Simulation summary

HSE06 run on In6TeSSe4, sheet (remark: doubtful: a label or description may not fit the structure that was computed) finished: calculated Eg (direct) = 2.019 eV
PBEsol run on GaAlO3 (R3c, No. 161) finished: calculated Eg (direct) = 3.668 eV; vs experimental value: GaAlO3 (alloy, R-3c): band gap 6.45 eV (film, XPS energy-loss onset)
HSE06@PBE run on KLiTaNbO6 (C2), on the lattice of LiAgTaNbO6 finished: calculated Eg (direct) = 5.921 eV
r2SCAN run on Zn2GeSiN4 (P21), +1% biaxial strain in the (001) plane finished: calculated Eg (direct) = 3.170 eV